Compound & Symmetry & Theory & Result & experiment \\
\hline
hexagonal cadmium(II) selenide & - & MS2 & bulk modulus B 51 GPa & bulk modulus = 55 GPa \\
niobium iron antimonide half-Heusler & - & r2SCANh & calculated bandgap energy 1.27 eV & band gap = 0.51 eV (at an unstated temperature, from high-temperature transport measurements) \\
Sn₃Zr₅ & P6₃/mcm & optB86b-vdW & volume per atom 22.4 A^3/atom & - \\
B32 lithium aluminide & - & DFT-r2SCAN & E_coh 2.78 eV atom⁻¹ & - \\
cubic dimagnesium silicide & - & HSEsol & lattice parameter a 6.310 Å & a = 6.34 Å (antifluorite) \\
aluminium arsenide & - & r2SCAN+D4 & bulk modulus B 78 GPa & bulk modulus = 74 GPa (zincblende) \\
yttrium gallium garnet (YGG) & - & r2SCAN+D4 & second-order elastic constant C33 294 GPa; second-order elastic constant C44 94.8 GPa; second-order elastic constant C66 94.8 GPa & C44 = 95.5 GPa (garnet) \\
CaTe₂O₅ & P2₁/c & B3LYP & ΔHf -1.70 eV atom⁻¹ & - \\
Ruddlesden–Popper Sr3Ti2O7 & I4/mmm & DFT-r2SCAN & E_coh 6.28 eV atom⁻¹ & - \\
Ba2In2Se5 & Pbca & AM05 & lattice parameter a 12.320 Å; b-axis length 13.653 Å; c-axis length 13.226 Å & a = 12.225, b = 13.657, c = 13.182 Å (diffraction, on the paper's own axes) \\
Pb4V2O4(Se2O5)(SeO3)4 & Fdd2 & MS2 & lattice parameter a 12.273 Å; b-axis length 25.111 Å; c-axis length 13.122 Å & a = 12.215, b = 25.029 Å (single crystal, 296 K, single-crystal X-ray diffraction, on the paper's own axes) \\
orthorhombic lanthanum scandium oxide & - & SCAN & volume per atom 13.2 A^3/atom & volume = 13.31 Å³/atom (diffraction) \\